DFT results

Hf3 N4 Ti2 Zr1 [Cm, No. 8] was studied in r2SCAN+rVV10, where its N(E) within ~0.4 eV of E_F equals 0.408 states/eV per atom. Within GAM, neutral P(Al) (next to 4 P) in Al5 N1 P4 [I4̄, No. 82] (30-atom cell) is found to have a net magnetic moment of the simulation cell (spin only) of 0.000 μ_B and a maximum site-projected spin moment of 0.000 μ_B. Ge(C) in C2 Li1 O6 Sc1 [R3̄, No. 148] (1 in 8) was studied in GW (G₀W₀@r2SCAN), where its calculated largest energy gap near the Fermi level equals 6.479 eV and its calculated energy gap between occupied and unoccupied states equals 6.479 eV. Within r²SCAN, C substituting for P in NiAs-type AlP [P63/mmc] (1 in 18) is found to have a ΔE_sub of 2.14 eV. V9Mo [C2/m] was studied in PET-MAD-S 1.6 (machine-learned potential), where its wavenumber of the lowest-lying optical phonon at the Brillouin zone centre (negative if imaginary) equals 147.8 cm⁻¹. Within rVV10, NbSiSe [P4/nmm] is found to have an E_f of -0.59 eV/atom. A thin film exposing the (112̄0) face of Ni1 Pd1 (about 8 Å thick, with Fe for the outermost Pd) was studied in GAM, where its N(E) within ~0.2 eV of E_F equals 1.215 states/eV per atom, its near-E_F spin polarization equals -75.40 % and its maximum site-projected spin moment equals 3.310 μ_B. Within PBEsol, Ag5 Sc1 [Amm2, No. 38] is found to have a N(E) within ~0.4 eV of E_F of 0.513 states/eV per atom. In experiments on Rb2AgPS4 (P-1), the band gap is 2.6 eV (298 K, diffuse reflectance). Rb2AgPS4 [P-1] was studied in DD-r2SCANH, where its calculated largest energy gap near the Fermi level equals 4.499 eV and its calculated energy gap between occupied and unoccupied states equals 4.499 eV. Ti(Hf) in C8 Hf2 Nb3 Ta3 [C2/m, No. 12] (1 in 4) was studied in r2SCAN+rVV10, where its N(E) within ~0.4 eV of E_F equals 0.305 states/eV per atom. Within PBEsol, a Co1 Cu3 Ti4(100) slab [I4mm, No. 107] (10.7 Å film) is found to have a N(E) within ~0.2 eV of E_F of 0.864 states/eV per atom. Within DD-r2SCANH, S substituting for Te in Ba2Ag2SeTeF2 [P4mm] (1 in 4) is found to have a calculated largest energy gap near the Fermi level of 2.790 eV and a calculated energy gap between occupied and unoccupied states of 2.790 eV. Within DD-r2SCANH, Ir(Ta) in M'-YTaO₄ [P2/c, No. 13] (1 in 4) is found to have a calculated energy gap between occupied and unoccupied states of 2.462 eV, a net magnetic moment of the simulation cell (spin only) of 2 μ_B and a maximum site-projected spin moment of 0.962 μ_B. Ag2 Cd1 Hg1 Rb2 Se4 [C222, No. 21] was studied in r²SCAN, where its E_f equals -0.71 eV/atom. As(Se) in S2 Se1 Zn3 [P3m1, No. 156] (1 in 4) was studied in PBEsol, where its ΔE_sub equals 1.88 eV. Within r²SCAN, a Cs1 F5 Pb2(100) slab [I4/mmm, No. 139] (7.1 Å film) (remark: doubtful: the cell's symmetry or starting geometry may have kept it from a lower structure) is found to have a calculated minimum direct band gap of 3.065 eV. Within PBEsol, a (100) film of Sr2In2O5 (about 14 Å thick (on the ordered crystal's own axes), with Ca for the outermost Sr) is found to have a calculated minimum direct band gap of 1.779 eV. a Ga2 Rh3 V1(110) slab [P4/mmm, No. 123] (8.0 Å film) was studied in HSE12s, where its calculated energy band gap equals 0.00 eV. Within SOGGA, an Al1 Sb1(100) slab [P4₂/mnm, No. 136] (11.2 Å film) (remark: doubtful: it includes the strain energy of another functional's geometry) is found to have a γ_surf of 0.35 J/m2. La5 O12 Pb1 Si1 [C2, No. 5] was studied in MACE-MPA-0 (machine-learned potential), where its bulk modulus K equals 124 GPa. Within N12, neutral v(Fe) (site 3 of 6) in Co1 Fe14 Mn1 [Cmmm, No. 65] (32-atom cell) is found to have a N(E) within ~0.4 eV of E_F of 1.108 states/eV per atom, a near-E_F spin polarization of 21.02 %, a net magnetic moment of the simulation cell (spin only) of 63.91 μ_B and a maximum site-projected spin moment of 2.251 μ_B. Neutral v(Te) (site 3 of 3) in Cd6 Pb2 Se5 Te3 [P1, No. 1] (32-atom cell, from the pure elements) was studied in PBEsol, where its formation enthalpy equals 1.95 eV. Within SevenNet-0+D3(BJ) (machine-learned potential), a 2D sheet of Cl6 Na2 Pd1 [R3̄, No. 148] (1 layer) (remark: doubtful) is found to have a cleaving energy of 0.27 J/m2. Within HSE06, Cu1 Pt9 Sn2 [P4/mmm, No. 123] is found to have a N(E) within ~0.4 eV of E_F of 0.549 states/eV per atom. In experiments on Al4C3 (phase not stated), the refractive index is 2.7 (at 589 nm, hexagonal). Al4C3 [C2/m] was studied in r2SCAN0, where its strong-absorption onset (α = 10 μm⁻¹) equals 5.097 eV, its R(589 nm) equals 19.03 %, its refractive index at a wavelength of 589 nm equals 2.548, its imaginary refractive index (589 nm) equals 0.000, its refractive index at a wavelength of 193 nm equals 3.937 and its imaginary refractive index (193 nm) equals 1.306. Cd1 Mg3 Se1 Te3 [Amm2, No. 38] was studied in PBEsol, where its bulk modulus K equals 40 GPa. Neutral Liᵢ in Cd2 Mg1 O5 Zn2 [I4̄m2, No. 119] (50-atom cell, from the pure elements) was studied in MACE-MPA-0 (machine-learned potential), where its formation enthalpy equals -1.32 eV. Within HSE06, a Cs1 Na1 Te1(100) slab [P4/nmm, No. 129] (7.9 Å film) is found to have a calculated energy band gap of 2.27 eV. Within LDA, As1 Bi1 Na2 Rb4 [C2/m, No. 12] (remark: doubtful: it includes the strain energy of another functional's geometry) is found to have an energy relative to the composition-weighted average of Rb₂NaBi and Rb₂NaAs in their P63/mmc forms of 8.595 meV per atom. Within r2SCAN+rVV10, Se(O) (next to 3 Nb) in R-Nb₂O₅ (1 in 30) is found to have a ΔE_sub of 4.98 eV. Within PET-OMAD-S (machine-learned potential), Ag1 P3 Si1 Sn1 [P1, No. 1] is found to have a Hill shear modulus of 31.89 GPa, a modulus of elasticity (Hill average) of 84.07 GPa, a ν_VRH of 0.318, a longitudinal wave velocity of the polycrystalline aggregate of 5.174 km s⁻¹, a transverse acoustic velocity v_T in polycrystalline form of 2.671 km s⁻¹ and a Debye temperature from elastic constants of 320.1 K. TeBr4 [P-1] was studied in rVV10, where its unit-cell edge length a equals 6.855 angstrom, its lattice parameter b equals 7.338 angstrom and its lattice parameter c equals 7.339 angstrom.